Calculated properties

Task: estimate the HSEsol result for trigonal CdZn2O3 (P3m1).
Answer: computed max. energy gap near EF 1.317 eV and computed energy gap between occupied and unoccupied states 1.317 eV

Q: What does WC give for the point defect Zr_Hf in orthorhombic hafnium orthosilicate (Cmmm) (sublattice concentration 1/4)?
A: The computed max. energy gap near EF is 1.710 eV and the computed energy gap between occupied and unoccupied states is 1.710 eV.
Measurements on undoped HfSiO4 (amorphous) find a band gap of 6.0 eV.

Q: What does PW91 give for wurtzite MgTe (P63mc)?
A: The computed max. energy gap near EF is 2.492 eV and the computed energy gap between occupied and unoccupied states is 2.492 eV.
In experiments on it, the band gap is 3.49 eV (β, wurtzite, direct).

Task: estimate the r2SCAN result for the point defect Mg_Na (site 3 of 4) in triclinic sodium ferrate(IV) (P-1) (12.5% Mg-doped).
Answer: computed max. energy gap near EF 0.637 eV and computed energy gap between occupied and unoccupied states 0.403 eV

Task: estimate the RPBE result for the point defect N_O (site 4 of 4) in monoclinic ordered Hf0.5Zr0.5O2 (P21/m) (12.5% N-doped).
Answer: computed max. energy gap near EF 2.360 eV and computed energy gap between occupied and unoccupied states 0.315 eV

Q: What does LAK give for zincblende aluminum arsenide?
A: The computed max. energy gap near EF is 2.161 eV and the computed energy gap between occupied and unoccupied states is 2.161 eV.
When it is measured, the band gap is 2.16 eV.

Task: estimate the HSE06@PBE result for tetragonal ordered ZrGe0.5Si0.5O4 (I-4).
Answer: computed max. energy gap near EF 6.052 eV and computed energy gap between occupied and unoccupied states 6.052 eV

Task: estimate the PBE+D3(BJ) result for orthorhombic LiH2OBr (Cmcm).
Answer: computed max. energy gap near EF 4.623 eV and computed energy gap between occupied and unoccupied states 4.623 eV

Task: estimate the LAK result for the neutral point defect Va_Si (site 9 of 11) in monoclinic GeSi11 (Cm) (periodic cell with 36 atoms) (remark: doubtful: the moment doesn't fit the electron count, so bands are partly filled on this k-mesh).
Answer: computed max. energy gap near EF 0.220 eV and computed energy gap between occupied and unoccupied states 0.000 eV

Q: What does HSE06@PBE give for F substituting for O in SiGeN2O (P21) (16.7% F)?
A: The computed max. energy gap near EF is 2.195 eV, the computed energy gap between occupied and unoccupied states is 1.628 eV, the M_tot per cell is 1 μB and the largest single-site spin moment (m_max) is 0.220 μB.

Q: What does HSE06 give for triclinic GaAl5As4Sb2 (P1)?
A: The computed max. energy gap near EF is 1.588 eV and the computed energy gap between occupied and unoccupied states is 1.588 eV.

Q: What does HSE06 give for the neutral point defect Va_Sc (site 1 of 2) in orthorhombic ordered Sc0.75Al0.25N (Pmmm) (in-plane biaxial strain of +0.75%, (100) orientation (pseudocubic {110}), 32-atom simulation cell) (remark: doubtful: the moment doesn't fit the electron count, so bands are partly filled on this k-mesh)?
A: The computed max. energy gap near EF is 1.464 eV, the computed energy gap between occupied and unoccupied states is 0.000 eV, the M_tot per cell is 0.749 μB and the largest single-site spin moment (m_max) is 0.103 μB.